First-principles data

Zn2Mn3O8 (P63mc) | HSE06 | atomic volume: 10.2 Å3/atom
Mn31TcN32 (I4/mmm) | r²SCAN | atomic volume: 9.2 Å3/atom
Cu2ZnGeTe2S2 (P1, triclinic) | r²SCAN | atomic volume: 22.5 Å3/atom
La2OSe2 (P2_1/c, monoclinic) | r²SCAN | atomic volume: 24.8 Å3/atom
Ag16Be8Si8Te31Se (P1, triclinic) | HSEsol | atomic volume: 26.9 Å3/atom
CaCd3Zn8Te12 (P1, triclinic) | HSEsol | atomic volume: 30.4 Å3/atom
ThMg16Al12 (I-43m, cubic) | r²SCAN | atomic volume: 20.1 Å3/atom
Gd7YGa8O24 (Cm, monoclinic) | r²SCAN | atomic volume: 11.2 Å3/atom
D019 Fe3Ge (P6_3/mmc, hexagonal) | r²SCAN | atomic volume: 12.3 Å3/atom; vs expt.: volume 12.21 Å³/atom (diffraction)
Nb3SiN (Cmcm, orthorhombic) | r²SCAN | atomic volume: 14.1 Å3/atom
Pd5TlP (P4/mmm, tetragonal) | r²SCAN | atomic volume: 15.9 Å3/atom
La4ScTe5 (R-3m, rhombohedral) | r²SCAN | atomic volume: 32.4 Å3/atom
Ca3La2Ag3GaF18 (P1, triclinic), no spin | PBE0 | atomic volume: 13.8 Å3/atom
Zr5NbC6 (C2/m) | r²SCAN | atomic volume: 12.7 Å3/atom
RbZnAuS2 (Cmme, orthorhombic) | r²SCAN+rVV10 | atomic volume: 24.4 Å3/atom
LaZnGa (P6_3/mmc, hexagonal) | r²SCAN+rVV10 | atomic volume: 23.1 Å3/atom
lanthanum rhodate (LaRhO3) (Pnma, orthorhombic) | r²SCAN+rVV10 | atomic volume: 12.4 Å3/atom; vs expt.: volume 12.43 Å³/atom (294 K, diffraction)
CaYBiSe4 (P2/m, monoclinic) | HSEsol | atomic volume: 28.0 Å3/atom
lithium magnesium nitride (LiMgN) (Pnma, orthorhombic) | r²SCAN | atomic volume: 10.3 Å3/atom
LiLa(CN2)2 (P2_1/m, monoclinic) | HSE06 | atomic volume: 12.8 Å3/atom
HgZnSe2 (R3m) | r²SCAN | atomic volume: 26.0 Å3/atom
ZrGeTe (P4/nmm, tetragonal) | LDA | atomic volume: 20.6 Å3/atom; vs expt.: volume 21.42 Å³/atom (diffraction)
Sb4Se2S (R-3m) | r²SCAN+D4 | atomic volume: 28.1 Å3/atom
strontium indium sulfide (SrIn2S4) (Pnma, orthorhombic) | r²SCAN+rVV10 | atomic volume: 22.3 Å3/atom; vs expt.: SrIn2S4 (Fddd): volume 25.66 Å³/atom (diffraction)